{"formula": "intermetallic WCo2Zn", "sg": "P4/mmm", "xc": "DFT (PBEsol)", "remark": "without LO-TO splitting", "highest zone-center phonon [cm-1]": 275}
{"formula": "magnesium potassium tin sulfide (MgK2SnS4)", "sg": "P-42m", "xc": "DFT (PBEsol)", "remark": "without LO-TO splitting", "highest zone-center phonon [cm-1]": 347}
{"formula": "intermetallic CoPt4", "sg": "I4/mmm", "xc": "MACE-MPA-0 (machine-learned potential)", "remark": "without LO-TO splitting", "highest zone-center phonon [cm-1]": 213}
{"formula": "lithium iridium silver oxide (LiIr2AgO6)", "sg": "R3", "xc": "MACE-MPA-0 (machine-learned potential)", "remark": "without LO-TO splitting", "highest zone-center phonon [cm-1]": 558}
{"formula": "SSe3Ti4", "sg": "C2", "xc": "GFN1-xTB (tight binding)", "remark": "without LO-TO splitting", "highest zone-center phonon [cm-1]": 268}
{"formula": "intermetallic V2Au", "sg": "C2/m", "xc": "SevenNet-0 (machine-learned potential)", "remark": "without LO-TO splitting", "highest zone-center phonon [cm-1]": 299}
{"formula": "CMoNTi", "sg": "P4/mmm", "case": "in the TiZrCN lattice", "xc": "r2SCAN meta-GGA", "remark": "without LO-TO splitting", "highest zone-center phonon [cm-1]": 458}
{"formula": "intermetallic Ni3Co4Al", "sg": "P4/mmm", "xc": "MACE-MPA-0 (machine-learned potential)", "remark": "without LO-TO splitting", "highest zone-center phonon [cm-1]": 313}
{"formula": "strontium yttrium gold sulfide (SrYAuS3)", "sg": "C2/m", "xc": "MACE-MPA-0+D3(BJ) (machine-learned potential)", "remark": "without LO-TO splitting", "highest zone-center phonon [cm-1]": 288}
{"formula": "Ca6SO2I6", "sg": "P-31m", "xc": "rVV10", "remark": "without LO-TO splitting", "highest zone-center phonon [cm-1]": 300}
{"formula": "yttrium bismuth sulfide (Y2BiS2)", "sg": "I4/mmm", "xc": "HSE06 hybrid DFT", "remark": "without LO-TO splitting", "highest zone-center phonon [cm-1]": 347}
{"formula": "K2AlGaS4", "sg": "C2", "xc": "DFT (PBEsol)", "remark": "without LO-TO splitting", "highest zone-center phonon [cm-1]": 484}
{"formula": "zirconium titanium palladium silicide (ZrTiPd2Si2)", "sg": "P-4m2", "xc": "DFT (PBEsol)", "remark": "without LO-TO splitting", "highest zone-center phonon [cm-1]": 335}
{"formula": "OsPd8", "sg": "I4/mmm", "xc": "PET-OMat-S (machine-learned potential)", "remark": "without LO-TO splitting", "highest zone-center phonon [cm-1]": 202}
{"formula": "Sc6Ni2Ru3", "sg": "Immm", "xc": "DFT (PBEsol)", "remark": "without LO-TO splitting", "highest zone-center phonon [cm-1]": 293}
{"formula": "intermetallic CoNi2Pd", "sg": "P4/mmm", "xc": "MACE-MPA-0 (machine-learned potential)", "remark": "without LO-TO splitting", "highest zone-center phonon [cm-1]": 242}
{"formula": "C5H5BrNO4Re", "sg": "P-1", "case": "at 2 GPa", "xc": "HSE06+D3(BJ)", "remark": "without LO-TO splitting", "highest zone-center phonon [cm-1]": 3416}
{"formula": "intermetallic Ag8Ga", "sg": "I4/mmm", "xc": "PET-OMat-S (machine-learned potential)", "remark": "without LO-TO splitting", "highest zone-center phonon [cm-1]": 139}
{"formula": "intermetallic YPt2Al", "sg": "P6_3/mmc", "xc": "HSE06 hybrid DFT", "remark": "without LO-TO splitting", "highest zone-center phonon [cm-1]": 295}
{"formula": "yttrium cobalt boride (YCo2B2)", "sg": "Fddd", "xc": "DFT (PBEsol)", "remark": "without LO-TO splitting", "highest zone-center phonon [cm-1]": 778}
{"formula": "molybdenum phosphide (MoP)", "sg": "P6_3/mmc", "case": "biaxially strained by +2% in the (0001) plane, cell otherwise fixed", "xc": "r2SCAN meta-GGA", "remark": "without LO-TO splitting", "highest zone-center phonon [cm-1]": 434, "observed": "unstrained MoP (P-6m2): highest zone-centre phonon 409 cm⁻¹ (single crystal, Raman at room temperature)"}
{"formula": "TiMnRhGe", "sg": "F-43m", "xc": "BEEF-vdW", "remark": "without LO-TO splitting", "highest zone-center phonon [cm-1]": 253}
{"formula": "hafnium zirconium ruthenium germanide (HfZr2Ru4Ge4)", "sg": "Immm", "xc": "DFT (PBEsol)", "remark": "without LO-TO splitting", "highest zone-center phonon [cm-1]": 308}
{"formula": "BiGa4P3", "sg": "I-42m", "xc": "PET-OMat-S (machine-learned potential)", "remark": "without LO-TO splitting", "highest zone-center phonon [cm-1]": 341}